DFT results

Boltzmann equation in r²SCAN gives Ag₃CsS₂ in P3̄m1, trigonal (temperature: 300) a BTE-calculated mean phonon thermal conductivity κph at 300 K using the r²SCAN functional of 0.74 W m-1 K-1, a r2SCAN BTE phonon thermal conductivity κph in the direction of poorest heat conduction at 300 K of 0.35 W m-1 K-1, a κL,max/κL,min at 300 K (r2SCAN, BTE) of 2.67, a mean relative phonon linewidth at 300 K (BTE, r2SCAN) of 4.59 % and a wave-like tunneling fraction of the lattice thermal conductivity at 300 K from the Boltzmann transport equation with r2SCAN of 14.29 %. Boltzmann equation in r²SCAN gives ordered BeSn₀.₅Si₀.₅P₂ in P4̄m2, tetragonal (temperature: 300, grain: 20) a BTE-calculated mean phonon thermal conductivity κph at 300 K using the r²SCAN functional of 53.18 W m-1 K-1, a r2SCAN BTE phonon thermal conductivity κph in the direction of poorest heat conduction at 300 K of 23.61 W m-1 K-1, a κL,max/κL,min at 300 K (r2SCAN, BTE) of 2.88, a mean relative phonon linewidth at 300 K (BTE, r2SCAN) of 0.30 %, a wave-like tunneling fraction of the lattice thermal conductivity at 300 K from the Boltzmann transport equation with r2SCAN of 0.13 % and a direction-averaged κL (r2SCAN, 300 K, 20 nm grains) of 8.98 W m-1 K-1. Boltzmann equation in r²SCAN+rVV10 predicts that BaSr3Zn4Sn19 in R3m (temperature: 300) has a BTE-calculated mean phonon thermal conductivity κph at 300 K using the r²SCAN functional of 0.34 W m-1 K-1, a r2SCAN BTE phonon thermal conductivity κph in the direction of poorest heat conduction at 300 K of 0.33 W m-1 K-1, a κL,max/κL,min at 300 K (r2SCAN, BTE) of 1.08, a mean relative phonon linewidth at 300 K (dispersion-corrected r2SCAN) of 4.7 % and a proportion of κ_lat due to interband phonon tunnelling at 300 K (r2SCAN with vdW interactions) of 48 %. Boltzmann equation in r²SCAN+rVV10 gives Sn₂PbGeTe₄ in Cm, monoclinic (temperature: 300) a BTE-calculated mean phonon thermal conductivity κph at 300 K using the r²SCAN functional of 0.99 W m-1 K-1, a r2SCAN BTE phonon thermal conductivity κph in the direction of poorest heat conduction at 300 K of 0.79 W m-1 K-1, a κL,max/κL,min at 300 K (r2SCAN, BTE) of 1.49, a mean relative phonon linewidth at 300 K (BTE, r2SCAN) of 3.62 % and a wave-like tunneling fraction of the lattice thermal conductivity at 300 K from the Boltzmann transport equation with r2SCAN of 21.58 %. Boltzmann equation in r²SCAN+rVV10 gives Si3BC3P in R3m (temperature: 300, grain: 20) a BTE-calculated mean phonon thermal conductivity κph at 300 K using the r²SCAN functional of 383.55 W m-1 K-1, a r2SCAN BTE phonon thermal conductivity κph in the direction of poorest heat conduction at 300 K of 337.55 W m-1 K-1, a κL,max/κL,min at 300 K (r2SCAN, BTE) of 1.20, a mean relative phonon linewidth at 300 K (BTE, r2SCAN) of 0.14 %, a wave-like tunneling fraction of the lattice thermal conductivity at 300 K from the Boltzmann transport equation with r2SCAN of 0.49 % and a direction-averaged lattice thermal conductivity κL for 20 nm grains at 300 K from dispersion-corrected r2SCAN of 31.04 W m-1 K-1. Boltzmann equation in r²SCAN+rVV10 predicts that TlCdAsSe3 in Pmn21 (temperature: 300) has a BTE-calculated mean phonon thermal conductivity κph at 300 K using the r²SCAN functional of 0.42 W m-1 K-1, a r2SCAN BTE phonon thermal conductivity κph in the direction of poorest heat conduction at 300 K of 0.37 W m-1 K-1, a κL,max/κL,min at 300 K (r2SCAN, BTE) of 1.18, a mean relative phonon linewidth at 300 K (dispersion-corrected r2SCAN) of 4.9 % and a proportion of κ_lat due to interband phonon tunnelling at 300 K (r2SCAN with vdW interactions) of 31 %. Boltzmann equation in r²SCAN predicts that ordered BiTa₂.₂₅Nb₀.₇₅S₆ in P6̄2m, hexagonal (temperature: 300) has a BTE-calculated mean phonon thermal conductivity κph at 300 K using the r²SCAN functional of 6.91 W m-1 K-1, a smallest principal value of the lattice thermal conductivity tensor at 300 K calculated with the r²SCAN functional of 1.85 W m-1 K-1, a lattice thermal conductivity anisotropy κ_max/κ_min at 300 K (r2SCAN) of 5.1, an average frequency-normalised phonon broadening at 300 K at the r2SCAN level of 0.7 % and a wave-like tunneling fraction of the lattice thermal conductivity at 300 K from the Boltzmann transport equation with r2SCAN of 2.93 %. Boltzmann equation in r²SCAN predicts that Be₃SiAs₂Se₂ in P4̄m2, tetragonal (temperature: 300, grain: 20) has a BTE-calculated mean phonon thermal conductivity κph at 300 K using the r²SCAN functional of 80.52 W m-1 K-1, a r2SCAN BTE phonon thermal conductivity κph in the direction of poorest heat conduction at 300 K of 60.67 W m-1 K-1, a κL,max/κL,min at 300 K (r2SCAN, BTE) of 1.49, a mean relative phonon linewidth at 300 K (BTE, r2SCAN) of 0.23 %, a wave-like tunneling fraction of the lattice thermal conductivity at 300 K from the Boltzmann transport equation with r2SCAN of 0.09 % and a direction-averaged κL (r2SCAN, 300 K, 20 nm grains) of 10.16 W m-1 K-1. Boltzmann equation in r²SCAN predicts that AlLuTeO₆ in P312, trigonal (temperature: 300) has a BTE-calculated mean phonon thermal conductivity κph at 300 K using the r²SCAN functional of 12.97 W m-1 K-1, a smallest principal value of the lattice thermal conductivity tensor at 300 K calculated with the r²SCAN functional of 11.55 W m-1 K-1, a lattice thermal conductivity anisotropy κ_max/κ_min at 300 K (r2SCAN) of 1.2, an average frequency-normalised phonon broadening at 300 K at the r2SCAN level of 0.8 % and a wave-like tunneling fraction of the lattice thermal conductivity at 300 K from the Boltzmann transport equation with r2SCAN of 1.10 %. Boltzmann equation in r²SCAN+rVV10 gives Cu₆As₄S₉ in P2₁, monoclinic (temperature: 300) a BTE-calculated mean phonon thermal conductivity κph at 300 K using the r²SCAN functional of 3.04 W m-1 K-1, a r2SCAN BTE phonon thermal conductivity κph in the direction of poorest heat conduction at 300 K of 2.80 W m-1 K-1, a κL,max/κL,min at 300 K (r2SCAN, BTE) of 1.14, a mean relative phonon linewidth at 300 K (dispersion-corrected r2SCAN) of 2.8 % and a proportion of κ_lat due to interband phonon tunnelling at 300 K (r2SCAN with vdW interactions) of 9.00 %. Boltzmann equation in r²SCAN gives HfGeO₄ in Cmmm, orthorhombic (temperature: 300) a BTE-calculated mean phonon thermal conductivity κph at 300 K using the r²SCAN functional of 20.96 W m-1 K-1, a smallest principal value of the lattice thermal conductivity tensor at 300 K calculated with the r²SCAN functional of 16.8 W m-1 K-1, a κL,max/κL,min at 300 K (r2SCAN, BTE) of 1.50, a mean relative phonon linewidth at 300 K (BTE, r2SCAN) of 1.87 % and a wave-like tunneling fraction of the lattice thermal conductivity at 300 K from the Boltzmann transport equation with r2SCAN of 1.58 %. Boltzmann equation in r²SCAN+rVV10 gives alpha-As2Te3 in C2/m (temperature: 300) a BTE-calculated mean phonon thermal conductivity κph at 300 K using the r²SCAN functional of 1.26 W m-1 K-1, a r2SCAN BTE phonon thermal conductivity κph in the direction of poorest heat conduction at 300 K of 0.56 W m-1 K-1, a κL,max/κL,min at 300 K (r2SCAN, BTE) of 3.97, a mean relative phonon linewidth at 300 K (BTE, r2SCAN) of 2.86 % and a wave-like tunneling fraction of the lattice thermal conductivity at 300 K from the Boltzmann transport equation with r2SCAN of 10.84 %. In the lab, As2Te3 (C2/m) shows a thermal conductivity of 0.025 W/(cm K), or 2.5 W/(m K) (300 K, lattice part). Boltzmann equation in r²SCAN predicts that ThHgLa₂O₆ in R3̄m, rhombohedral (temperature: 300) has a BTE-calculated mean phonon thermal conductivity κph at 300 K using the r²SCAN functional of 6.05 W m-1 K-1, an average frequency-normalised phonon broadening at 300 K at the r2SCAN level of 2.5 % and a wave-like tunneling fraction of the lattice thermal conductivity at 300 K from the Boltzmann transport equation with r2SCAN of 3.25 %. Boltzmann equation in r²SCAN+rVV10 gives SnOHN in Cmc2₁, orthorhombic (temperature: 300) a BTE-calculated mean phonon thermal conductivity κph at 300 K using the r²SCAN functional of 32.81 W m-1 K-1, a smallest principal value of the lattice thermal conductivity tensor at 300 K from r²SCAN with van der Waals interactions of 7.85 W m-1 K-1, a κL,max/κL,min at 300 K (r2SCAN, BTE) of 5.79, a mean relative phonon linewidth at 300 K (dispersion-corrected r2SCAN) of 1.1 % and a wave-like tunneling fraction of the lattice thermal conductivity at 300 K from the Boltzmann transport equation with r2SCAN of 0.47 %. Boltzmann equation in r²SCAN gives cubic In₂Ge₂O₇ (temperature: 300) a BTE-calculated mean phonon thermal conductivity κph at 300 K using the r²SCAN functional of 2.60 W m-1 K-1, a smallest principal value of the lattice thermal conductivity tensor at 300 K calculated with the r²SCAN functional of 2.60 W m-1 K-1, a κL,max/κL,min at 300 K (r2SCAN, BTE) of 1.00, a mean relative phonon linewidth at 300 K (BTE, r2SCAN) of 5.48 % and a wave-like tunneling fraction of the lattice thermal conductivity at 300 K from the Boltzmann transport equation with r2SCAN of 34.93 %. Boltzmann equation in r²SCAN gives β-cristobalite-type GeO₂ in I4̄2d, tetragonal (temperature: 300) a BTE-calculated mean phonon thermal conductivity κph at 300 K using the r²SCAN functional of 10.64 W m-1 K-1, a smallest principal value of the lattice thermal conductivity tensor at 300 K calculated with the r²SCAN functional of 8.00 W m-1 K-1, a κL,max/κL,min at 300 K (r2SCAN, BTE) of 1.50, a mean relative phonon linewidth at 300 K (BTE, r2SCAN) of 1.60 % and a wave-like tunneling fraction of the lattice thermal conductivity at 300 K from the Boltzmann transport equation with r2SCAN of 1.83 %. In the lab, GeO2 (P42/mnm) shows a thermal conductivity of 52.9 W/(m K) (film, 1100 nm, along c, 300 K, time-domain thermoreflectance).